Computed values

LiScN2I2 (space group P21/c) | TPSS | theoretical E_g: 0.00 eV
Ti4AlN3 (space group P63/mmc), +3% uniaxial strain along [0001] | PBE | theoretical E_g: 0.00 eV [expt.: unstrained Ti4AlN3 (P63/mmc): band gap = 0 eV (a metal, no gap)]
WMoSe4 (space group P-3m1) | AM05 | theoretical E_g: 0.86 eV [expt.: Mo0.5W0.5Se2 (monolayer, P63/mmc): optical gap = 1.63 eV (monolayer, 12 K, photoluminescence)]
SnCSiO6 (space group P2) | PBE | theoretical E_g: 2.50 eV
BaO2 (barium dioxide) (space group Pnma, #62) | LAK | theoretical E_g: 4.07 eV
paraelectric lithium metaniobate | PBE | theoretical E_g: 2.60 eV [expt.: LiNbO3 (ferroelectric, R3c): optical gap = 3.78 eV (direct, optical absorption)]
HfCl4 (space group P2/c) | LDA | theoretical E_g: 3.77 eV
SnCdO2 (space group P2_1/m, #11) | r2SCAN | theoretical E_g: 0.64 eV